Calculated properties

We ran PET-OMat-S (machine-learned potential) on Pt7Li in Fm-3m (-0.8% uniaxial strain along [110]) and found that its volume is 15.1 Å³/atom. Measurements on unstrained Pt7Li (Fm-3m) find a volume of 14.41 Å³/atom (diffraction).